Simulation summary

With r2SCAN+rVV10, we obtain for MoSe<sub>2</sub> (P-6m2, No. 187) a theoretical bandgap energy of 1.34 eV. Measurements on MoSe2 (P-6m2) find an optical gap of 1.64 eV (film, 1 layer, 12 K, micro-photoluminescence).
Calculations on Sr<sub>2</sub>(NO<sub>3</sub>)(OH)<sub>3</sub> (P-62m, No. 189) with r2SCAN yield a theoretical bandgap energy of 3.37 eV.
Calculations on K2PrCl5 (Pnma) with r2SCAN+rVV10 (remark: 4f levels left out) yield a theoretical bandgap energy of 5.18 eV.
Calculations on Ba<sub>2</sub>ZnSe<sub>3</sub> (Pnma, No. 62) with r2SCAN+rVV10 yield a theoretical bandgap energy of 2.12 eV.
With r2SCAN+U, we obtain for MnAlCrO<sub>4</sub> spinel (Imma, No. 74) a theoretical bandgap energy of 2.68 eV.
Calculations on Cu(OH)F (P2<sub>1</sub>/c, No. 14) with r2SCAN+rVV10 yield a theoretical bandgap energy of 1.49 eV.
Calculations on Heusler-type Mn<sub>3</sub>Si with r2SCAN yield a theoretical bandgap energy of 0.00 eV. Experiment gives Mn3Si (Fm-3m) a band gap of 0 eV (metallic, no gap).
Calculations on Ba2Cu2NiF12 (P-1) with r2SCAN+U yield a theoretical bandgap energy of 0.40 eV.
Calculations on Ti<sub>4</sub>N<sub>3</sub> (Cmmm, No. 65) with r2SCAN yield a theoretical bandgap energy of 0.00 eV.
With r2SCAN+rVV10, we obtain for In<sub>2</sub>Te<sub>2</sub>S (Imm2, No. 44) a theoretical bandgap energy of 1.46 eV.
Calculations on MgSiO3 (Pbca) with r2SCAN yield a theoretical bandgap energy of 5.69 eV. Experiment gives it a band gap of 8.8 eV (enstatite, 300 K, normal-incidence specular reflectance).
Calculations on PtGeSe (Pca2<sub>1</sub>, No. 29) with r2SCAN yield a theoretical bandgap energy of 0.61 eV.